Simulation summary

When Hf2TiNbO8 (P1) is calculated with SevenNet-0 (machine-learned potential) (remark: without LO-TO splitting), the highest phonon wavenumber at q = 0 (without LO–TO splitting) is 645 cm^-1.
We ran DFT (r2SCAN) on hexagonal Zr3Al3C5 (P6_3/mmc) and found that its calculated Eg is 0.0 eV. In experiments on Zr3Al3C5 (P63/mmc), the band gap is 0 eV (metallic, no gap).
We ran PET-OMat-S (machine-learned potential) on rhombohedral K4CdP2 (R-3m) and found that its volume is 37 Å^3/atom.
When monoclinic ordered In0.5Al1.5O3 (Cm) (+2.4% biaxial strain in the (010) plane, other dimensions held) is calculated with MACE-MPA-0 (machine-learned potential), the strain energy per atom is 14.34 meV atom⁻¹ and the mean in-plane normal stress in the tension-positive convention is 8.331 GPa.
When orthorhombic Si2GeO6 (C222) is calculated with HSE06@PBE, the calculated Eg is 6.7 eV.
When LaPd2Si2 (I4/mmm) (+1.5% biaxial strain in the (001) plane) is calculated with DFT-PBE, the a-axis length is 4.369 Å, the c lattice constant is 9.824 Å, the mass per unit volume is 7.225 g/cm3, the average nearest-neighbor distance ⟨dNN⟩ is 2.627 Å, the distance from silicon to the closest atom in its first coordination shell is 2.406 Å and the maximum distance from Si to its first-shell neighbors is 2.518 Å. Experimentally, unstrained LaPd2Si2 (ThCr2Si2-type tetragonal, I4/mmm) has a = 4.284, c = 9.862 Å (powder X-ray diffraction).
We ran rev-vdW-DF2 on trigonal WSnTe4 (P3m1) (at 3 GPa) and found that its relative change in volume ΔV/V0 is -7.513 %.
When Li2TaNbO6 (R-3) (-0.75% uniaxial strain along [0001]) is calculated with SevenNet-l3i5 (machine-learned potential), the strain energy per atom is 0.349 meV atom⁻¹ and the uniaxial stress (+ tensile, − compressive) is -1.347 GPa.
We ran DFT (LDA) on monoclinic ordered MoS1.25Se0.75 (Pm) (-2.4% biaxial strain in the (001) plane, other dimensions held) and found that its calculated smallest valence-to-conduction band gap at the same k-point is 1.091 eV.
We ran PET-MAD-S 1.6 (machine-learned potential) on tetragonal NaBiS2 (I4_1/amd) (-2% biaxial strain in the (001) plane) and found that its strain energy per atom is 9.746 meV atom⁻¹ and its mean in-plane normal stress in the tension-positive convention is -3.491 GPa.
When trigonal SrMg2Sb2 (P-3m1) is calculated with DFT-PBE (remark: without LO-TO splitting), the highest phonon wavenumber at q = 0 (without LO–TO splitting) is 234 cm^-1.
We ran r2SCAN+rVV10 on tetragonal Cu2CdPbO4 (P4mm) and found that its near-Fermi-level density of states (DOS, window half-width ≈ 0.2 eV) is 0.268 states/eV per atom.
We ran DFT-PBE on a 2D slab of PbS and found that its electron affinity χ is 2.9 eV.
When Fe2CoPt (Pmm2) (+0.8% biaxial strain in the (001) plane) is calculated with PBE+rVV10L, the near-Fermi-level density of states (DOS, window half-width ≈ 0.4 eV) is 0.722 states/eV per atom, the spin polarisation of the electronic states near the Fermi level is -52.71 % and the largest on-site spin moment is 2.874 Bohr magnetons.
When rhombohedral Co3Pd2Ni2 (R3m) (+1.6% biaxial strain in the (0001) plane) is calculated with rVV10, the calculated Eg is 0.0 eV.
When trigonal SbAlPAs (P3m1) is calculated with DFT-PBE, the volume is 28 Å^3/atom.
We ran PET-MAD-S 1.6 (machine-learned potential) on ScSn2 (Fd-3m) and found that its volume is 25 Å^3/atom.
When tetragonal Ba3HfTi2O9 (P4/mmm) is calculated with PBEsol+U (remark: doubtful), the harmonic average of the effective mass of holes over crystal directions is 1.162 m_0.
We ran DFT-PBEsol on Tl2SbBi (P-4m2) (on the lattice of In2SbBi) and found that its near-Fermi-level density of states (DOS, window half-width ≈ 0.2 eV) is 0.152 states/eV per atom and its ⟨vF⟩ is 6.069 10⁵ m/s.
When trigonal ordered Sn0.25Si0.75O2 (P3) is calculated with SevenNet-l3i5 (machine-learned potential), the lowest ω_opt(Γ) (< 0 if imaginary) is -55.58 cm^-1.
When In2PAs (P-4m2) is calculated with PET-MAD-S 1.6+D3(BJ) (machine-learned potential), the lowest ω_opt(Γ) (< 0 if imaginary) is 59.43 cm^-1.
We ran SevenNet-0 (machine-learned potential) on trigonal NiAl2 (P-3m1) (+0.5% biaxial strain in the (0001) plane) and found that its lowest ω_opt(Γ) (< 0 if imaginary) is 172.4 cm^-1.
When orthorhombic RuFeCTe (Pmn2_1) is calculated with DFT-PBEsol, the near-Fermi-level density of states (DOS, window half-width ≈ 0.2 eV) is 0.737 states/eV per atom and the largest on-site spin moment is 1.243 Bohr magnetons.
When rhombohedral ScGa2AlSe6 (R3) is calculated with DFT-PBEsol, the C13 is 49.12 GPa, the C33 is 114.9 GPa, the C44 is 18.33 GPa, the Poisson's ratio from the Hill-averaged bulk and shear moduli is 0.373, the isotropic aggregate VP is 4.380 km/s and the shear sound speed (polycrystalline) is 1.971 km/s.
We ran SCAN on hexagonal ScN (P6_3mc) (on the lattice of GaN) and found that its calculated Eg is 3.2 eV. When unstrained ScN (Fm-3m) is measured, the band gap is 0.9 eV.
When Ge4S2SeTe (Pm) is calculated with DFT (LDA), the enthalpy of formation is -0.2 eV atom⁻¹.
When orthorhombic Cd2Zn3Se4Te (Imm2) (+3% biaxial strain in the (001) plane, other dimensions held) is calculated with revPBE (remark: doubtful), the harmonic average of the effective mass of holes over crystal directions is 0.174 m_0.
When orthorhombic KScSn2O6 (Amm2) (at 16 GPa) is calculated with PET-OMat-S+D3(BJ) (machine-learned potential), the volume is 12 Å^3/atom.
We ran DFT-PBEsol on orthorhombic Zr2PtNi (Amm2) (-1.5% biaxial strain in the (001) plane) and found that its volume is 17 Å^3/atom.
We ran DFT-PBE on tetragonal CdAlInTe4 (I-4) and found that its effective mass of electrons is 0.14 m_0.
We ran LDA (VWN) on tetragonal ordered Hf2Al0.5Ga0.5 (P4/mcc) (remark: doubtful: it includes the strain energy of another functional's geometry) and found that its ΔE relative to the I422 configuration is 4.826 meV atom⁻¹.
When BaCaFe2O6 (P4/mmm) is calculated with LAK, the net spin moment is 0.8 μ_B/atom.